DFT results

AgAuCuSn (P3m1) by DFT-PBEsol -> density of states within about 0.2 eV of the Fermi level 0.385 states/eV per atom, mean Fermi velocity 9.197 10⁵ m/s
CoPd (R-3m), at 3 GPa by DFT (LDA) -> density of states within about 0.2 eV of the Fermi level 1.076 states/eV per atom, mean Fermi velocity 3.617 10⁵ m/s, spin polarisation near the Fermi level -73.14 %, largest spin moment on one atom 1.907 μB [experimental value: CoPd (phase not stated) at ambient pressure: ordered moment 1.97 μB (for Co, neutron diffraction)]
rhombohedral PdZn intermetallic (R3̄m) by vdW-DF-cx -> density of states within about 0.2 eV of the Fermi level 0.374 states/eV per atom
NbN (Fm-3m) by DFT-r2SCAN -> density of states within about 0.2 eV of the Fermi level 0.439 states/eV per atom, mean Fermi velocity 8.754 10⁵ m/s
monoclinic W₂MoGeSi₅ (Cm), +2% isotropic strain within the (100) plane by DFT-r2SCAN -> density of states within about 0.2 eV of the Fermi level 0.086 states/eV per atom, energy relative to the unstrained cell 17.81 meV/atom, mean in-plane stress, positive in tension 10.10 GPa
monoclinic osmium iridium sulfide (OsIrS₄) (P2/m) by DFT (LDA) -> density of states within about 0.2 eV of the Fermi level 0.902 states/eV per atom
trigonal ordered SnSSe₀.₅Te₀.₅ (P3m1), +2% isotropic strain within the (0001) plane by r2SCAN+rVV10 -> density of states within about 0.2 eV of the Fermi level 0.211 states/eV per atom
rhombohedral PtSTe (R3m) by WC -> density of states within about 0.2 eV of the Fermi level 0.613 states/eV per atom, mean Fermi velocity 3.345 10⁵ m/s
rock-salt SnSb, +2% [111] uniaxial strain by DFT-PBE (remark: doubtful: the k-mesh, or the interpolation on it, may be too coarse) -> density of states within about 0.2 eV of the Fermi level 0.475 states/eV per atom, mean Fermi velocity 13.08 10⁵ m/s
hexagonal Al₃Ir intermetallic (P6₃/mmc) by DFT (LDA) -> density of states within about 0.2 eV of the Fermi level 0.283 states/eV per atom
rhombohedral ordered In₀.₅Ga₀.₅As₀.₅Sb₀.₅ (R3m) by DFT-PBE -> density of states within about 0.2 eV of the Fermi level 0.106 states/eV per atom
CoPt (Pm-3m), at 4 GPa by rSCAN -> density of states within about 0.2 eV of the Fermi level 0.822 states/eV per atom, mean Fermi velocity 4.522 10⁵ m/s, spin polarisation near the Fermi level -81.46 %, largest spin moment on one atom 2.145 μB [experimental value: CoPt (P4/mmm): ordered moment 1.7 μB (for Co, on a powder)]